Computed values

Compound, Space group, Functional, Total magnetic moment per atom [μ_B/atom], observed
monoclinic K3Gd3P4S16, No. 15, r2SCAN+rVV10, 0.8, -
orthorhombic La6Al2Sn, No. 71, r²SCAN, 0.1, -
K3Ag2F7, Ccce, r²SCAN, 0.0, -
triclinic Li6Pu2O7, No. 2, r2SCAN+U, 0.0, -
K2NpBr6, P-31m, r2SCAN+rVV10, 0.3, -
rhombohedral YTi2Zn9, No. 166, r²SCAN, 0.2, -
YCoC, P42/mmc, r²SCAN, 0.0, -
triclinic V2Pd5Au5, No. 2, r²SCAN, 0.0, -
monoclinic AgCuO2, No. 5, r2SCAN+U, 0.0, -
spinel MnSc2Se4, -, r²SCAN, 0.0, "saturation moment per atom 0.6786 μB (single crystal, in a saturating field, 0.5 K, pulsed-field magnetization to 23 T)"
orthorhombic Ca8Al2Bi, No. 71, r²SCAN, 0.1, -
PuI3, R-3, r2SCAN+rVV10, 0.0, -
orthorhombic Fe2Rh3Si, No. 65, r²SCAN, 1.4, -
La4MgZn3, Pmmm, r²SCAN, 0.0, -
La3Y2Mg, P4/mmm, r²SCAN, 0.2, -
tetragonal La4ScZn5, No. 123, r²SCAN, 0.1, -
triclinic Pd13Pt2, No. 2, r²SCAN, 0.4, -
rhombohedral Tl2SrInI6, No. 146, r2SCAN+rVV10, 0.0, -
tetragonal CaYSc2, No. 99, r²SCAN, 0.0, -
hexagonal PuNiP, No. 194, r²SCAN, 1.7, -
monoclinic Hf2CoPd, No. 12, r²SCAN, 0.0, -
tetragonal CrAu12Zn3, No. 123, r²SCAN, 0.3, -
triclinic CuMgP2O7, No. 2, r2SCAN+U, 0.0, -
C18H22CuN4O8S2, P-1, r2SCAN+rVV10, 0.0, -
VWO4, P-1, r2SCAN+U, 0.0, -
monoclinic ZrMn3P2, No. 12, r²SCAN, 0.5, -
tetragonal Zn3Al2Cr12Se24, No. 119, r²SCAN, 0.9, -
orthorhombic Ba3TiSb3, No. 64, r2SCAN+rVV10, 0.0, -
Rb2CrSnCl6, C2/m, r2SCAN+U+rVV10, 0.0, -
triclinic La2NiPuO8, No. 2, r2SCAN+U, 0.2, -
tetragonal La2MnCuN, No. 123, r²SCAN, 0.0, -
orthorhombic Cu10Mn2Fe3Sn5S20, No. 23, r²SCAN, 0.0, -